First-principles data

When Ti3WPd2 (Cmmm) (at 4.5 GPa) is calculated with DFT-r2SCAN, the density of states within about 0.2 eV of the Fermi level is 0.887 states/eV per atom.
When Cd3ZnTe4 (I-42m) is calculated with Stillinger-Weber (force field), the volume is 32.5 Å³ per atom.
We ran r2SCAN+SOC on MoSi2-type Ti2Pd (I4/mmm) and found that its volume is 15.9 Å³ per atom. When it is measured, the volume is 16.00 Å³/atom (diffraction).
When CuHg2BSe2S2 (Pmn2_1) is calculated with DFT-r2SCAN (remark: without LO-TO splitting), the highest zone-center phonon is 646 cm⁻¹.
We ran DFT-PBEsol on SrRu2O6 (P-31m) (+1.6% biaxial strain in the (10-10) plane) and found that its energy relative to the unstrained cell is 2.567 meV/atom and its mean in-plane stress, positive in tension is 1.882 GPa.
When In2GaAsSb2 (P3m1) (+1.5% biaxial strain in the (0001) plane, other dimensions held) is calculated with DFT-PBEsol, the lowest optical phonon at the zone centre (negative if imaginary) is 24.61 cm⁻¹.
When Ba4AsSe2Cl (P2/m) is calculated with DFT-HSE06, the calculated smallest direct gap is 1.198 eV.
We ran rVV10 on RuC4O4 (Ibam) and found that its lowest optical phonon at the zone centre (negative if imaginary) is 43.85 cm⁻¹.
We ran GAM on AgCNS (C2/c) and found that its mean electronic relative permittivity is 4.323 and its long-wavelength refractive index (mean over directions) is 2.079.
When HgBe7S5Se3 (P3m1) is calculated with GAM, the formation energy is -0.25 eV per atom.
We ran DFT-r2SCAN on Ba4SSe3 (Pmmm) and found that its volume is 35.8 Å³ per atom.
When HfTiN2 (P-3m1) is calculated with DFT-PBEsol, the volume is 10.4 Å³ per atom.
When YRuAl (P-62m) is calculated with PET-OMAD-S (machine-learned potential), the elastic constant C44 is 56.66 GPa, the Poisson's ratio (Hill average) is 0.336, the longitudinal speed of sound in a polycrystal is 5.060 km/s, the transverse speed of sound in a polycrystal is 2.517 km/s and the elastic Debye temperature is 319.1 K.
We ran DFT-PBEsol on Zn2Ni3In (R-3m) and found that its volume is 13.9 Å³ per atom.
When Ge7Si9 (P3m1) is calculated with DFT-PBEsol (remark: doubtful), the lattice thermal conductivity across the c axis at 300 K is 63.19 W/(m K).
We ran DFT-PBEsol on Hg4Te3Se (P-43m) and found that its volume is 33.0 Å³ per atom.
We ran DD-r2SCANH on WSnO4 (Pnna) (+0.5% biaxial strain in the (001) plane) and found that its calculated smallest direct gap is 2.786 eV. Measurements on unstrained WSnO4 (β, cubic, P213) find a band gap of 2.6 eV.
When AgZr6Al (P4/mmm) is calculated with DFT-r2SCAN, the volume is 21.1 Å³ per atom.
When Sc2ZnAl (Pmma) is calculated with DFT-r2SCAN, the density is 4.013 g/cm³, the mean distance to the nearest neighbour is 2.873 Å, the lattice constant a is 4.743 Å, the lattice constant b is 3.352 Å, the lattice constant c is 9.487 Å and the mean distance from the Zn site to its 8 nearest neighbours is 2.886 Å.
We ran PET-MAD-S 1.6 (machine-learned potential) on Hg3AsClI2 (Pm) and found that its volume is 33.4 Å³ per atom.
We ran PET-OMat-S (machine-learned potential) on Ga8PAs6Sb (R3m) and found that its bulk modulus is 58 GPa.
We ran DFT-PBEsol on HfZrInAl (P4mm) and found that its elastic Debye temperature is 316.1 K.
When Pb4SnTe5 (Immm) is calculated with rVV10 (remark: doubtful: it includes the strain energy of another functional's geometry), the formation energy is -0.39 eV per atom.
When Ga5PN3Sb (R3m) is calculated with DFT-PBEsol, the formation energy is -0.19 eV per atom.